Computed values

Formula & Symmetry & System & Functional & Remark & Result & experimental value \\
\hline
NiAs-type titanium monosulfide & - & - & PBEsol & - & density of states within about 0.2 eV of the Fermi energy 0.608 states/eV per atom; mean Fermi speed 2.705 10⁵ m/s & - \\
rhombohedral aluminum carbide & - & - & PBEsol & - & a-axis length 3.338 angstrom; unit cell dimension c 24.98 angstrom; ρ 2.975 g/cm^3; mean nearest-neighbour distance 1.965 angstrom & a = 3.338, c = 25.002 Å (powder X-ray diffraction), density = 2.95 g/cm³ (hexagonal, 298 K) \\
B2 VRu & - & -2% biaxial strain in the (001) plane & SevenNet-l3i5 (machine-learned potential) & - & E$_{strain}$ 8.036 meV atom⁻¹; direction-averaged in-plane stress σ$_{ip}$ (positive for tension) -4.493 GPa & - \\
hcp thallium & - & - & r2SCAN+D3(BJ) & - & density of states within about 0.2 eV of the Fermi energy 0.413 states/eV per atom; mean Fermi speed 11.55 10⁵ m/s; G$_H$ 4.94 GPa; Young's modulus E in the Hill approximation 14.17 GPa; elastic stiffness c11 37.03 GPa; elastic stiffness c12 33.89 GPa & shear modulus = 2.8 GPa (hexagonal), Young's modulus = 7.94 GPa (293 K, annealed), C11 = 41.9 GPa (α-Tl, hcp), C12 = 36.6 GPa (hexagonal, single crystal, 298 K) \\
SC16 aluminum arsenide & - & - & PBEsol & - & enthalpy of formation -0.32 eV atom⁻¹ & AlAs (F-43m): formation enthalpy = -116.3 kJ/mol, or -0.6027 eV/atom (298.15 K) \\
ordered Ta$_{0.5}$Nb$_{0.5}$VO$_5$ & Pm, #6 & - & AM05 & - & directionally averaged hole effective mass (harmonic mean) 2.425 m₀ & - \\
La$_3$Ru$_8$B$_6$ & Fmmm, #69 & +1.8% shear strain between [100] and [001] & PET-OMat-S (machine-learned potential) & - & E$_{strain}$ 1.115 meV atom⁻¹; shear stress component 1.362 GPa & - \\
InGa$_3$Al$_2$P$_6$ & P3m1, #156 & - & SevenNet-0 (machine-learned potential) & - & average volume per atom 21.7 A^3/atom & - \\
Pd5TlAs & P4/mmm & +2% uniaxial strain along [100], other dimensions held & PET-OMat-S (machine-learned potential) & - & E$_{strain}$ 3.605 meV atom⁻¹; uniaxial stress (tension positive) 3.295 GPa & - \\
hcp iron & P6$_3$/mmc, #194 & - & LDA & - & average volume per atom 9.5 A^3/atom & Fe (Im-3m): volume = 11.64 Å³/atom (10 K, diffraction) \\
TiPtSi & Pnma, #62 & -4.5% biaxial strain in the (001) plane & PET-MAD-S 1.6 (machine-learned potential) & - & E$_{strain}$ 59.01 meV atom⁻¹; direction-averaged in-plane stress σ$_{ip}$ (positive for tension) -14.90 GPa & - \\
VWSb$_2$ & P$\bar{3}$m1, #164 & - & PBE & doubtful & electronic DOS g(E$_F$) 0.889 states/eV per atom & - \\